Calculated properties

We ran LAK on a sheet of GeSe (-1.6% uniaxial strain in its plane, at right angles to a shortest lattice vector) and found that its strain energy per atom is 1.775 meV atom⁻¹ and its 2D uniaxial stress σ (positive in tension) is -0.595 N/m. When Nb3WO8 in C2/m (-1.5% uniaxial strain along [010]) is calculated with DFT (PBEsol) (remark: doubtful: the average over energy may be far from the value at the Fermi level itself, and can even change the other way), the DOS within ~0.4 eV of E_F is 0.426 states/eV per atom. When NaSbTe2 in P4/mmm is calculated with PET-OMat-S (machine-learned potential), the volume per atom is 30.7 Å^3/atom. We ran DFT (PBE) on LaAlTa2O8 in C2 (-1% biaxial strain in the (100) plane) and found that its strain energy per atom is 2.057 meV atom⁻¹ and its average in-plane normal stress (+ tensile, − compressive) is -2.167 GPa. When tausonite (strontium titanate) is calculated with DFT (PBEsol), the electron band mass is 0.54 mₑ. In the lab, it shows an electron mass of 1.5 mₑ (a cyclotron mass, at a low temperature, by quantum oscillations, on electron-doped single crystals). When ordered Sn0.5Ge0.5Te2 in Cmmm is calculated with r2SCAN meta-GGA, the DOS within ~0.2 eV of E_F is 0.795 states/eV per atom. We ran DFT (PBE) on silicon carbide (SiC) in P3m1 and found that its energy per atom referenced to the P63mc structure is 0.96 meV atom⁻¹. When Al3B5N8 in P3m1 is calculated with PBE+D3(BJ), the volume per atom is 10.1 Å^3/atom. We ran rigid-ion Morse (force field) on MgNi3O4 in R-3m (-2.4% biaxial strain in the (11-20) plane) and found that its strain energy per atom is 13.12 meV atom⁻¹ and its average in-plane normal stress (+ tensile, − compressive) is -9.765 GPa. When Sb10Se3 in R-3m (on the lattice of Sb10Te3) is calculated with PBE+D3(BJ), the calculated electronic band gap is 0.00 eV. We ran PBE+SOC on a nanosheet of WPtS4 (remark: doubtful) and found that its E_vac − E_F is 4.66 eV. We ran rev-vdW-DF2 on GaB3N2P2 in P3m1 and found that its density is 2.831 g/cm3, its average distance from each atom to its closest neighbor is 1.779 Å, its lattice parameter along the a axis is 3.081 Å, its c-axis length is 13.70 Å and its average distance from the Ga site to its 3 nearest neighbors is 1.779 Å. When LaNi4Al8 in I4/mmm is calculated with DFT (PBE), the max. atomic spin moment m_s is 0.000 μ_B. When SnSSe in P3m1 is calculated with PBEsol+D3, the electron band mass is 0.28 mₑ. When HfSi2N4 in R3m (-2% biaxial strain in the (11-20) plane) is calculated with GFN1-xTB (tight binding), the calculated electronic band gap is 1.35 eV. When quartz-type gallium arsenate (+1% biaxial strain in the (0001) plane) is calculated with DFT (PBE), the lattice parameter along the a axis is 5.166 Å, the c-axis length is 11.60 Å, the density is 3.879 g/cm3, the average distance from each atom to its closest neighbor is 1.740 Å, the shortest O–X distance (X in the first shell) is 1.716 Å and the maximum distance from O to its first-shell neighbors is 1.861 Å. In the lab, unstrained GaAsO4 (hexagonal, P3121) shows a density of 4.2 g/cm³ (calculated from X-ray cell). In the lab, unstrained GaAsO4 (low quartz type, P3121) shows a = 5 Å.